Calculated properties

Crystal; Symmetry; Functional; ΔHf [eV per atom]; experimental value
alpha-yttrium trialuminide; -; MACE-MPA-0 (a learned potential that was trained on PBE), at its own relaxed structure and not DFT's; -0.4; formation enthalpy = -185.6 kJ/mol, or -0.4809 eV/atom (Calvet calorimetry)
La2ZrS5; Pnma, no. 62; optB88-vdW; -2.2; -